First-principles data

PBE+D3(BJ) predicts that beta-InSe has a computed E_gap of 0.36 eV. In the lab, it shows a band gap of 1.34 eV (as the energy of the lowest free exciton, at 17 K, by optical absorption, on a single crystal).

PET-OMat-S (machine-learned potential) predicts that L12 Fe3Pt (Pm-3m) has a V/N of 13.1 Å³/atom. As measured, it has a volume of 14.49 Å³/atom (diffraction).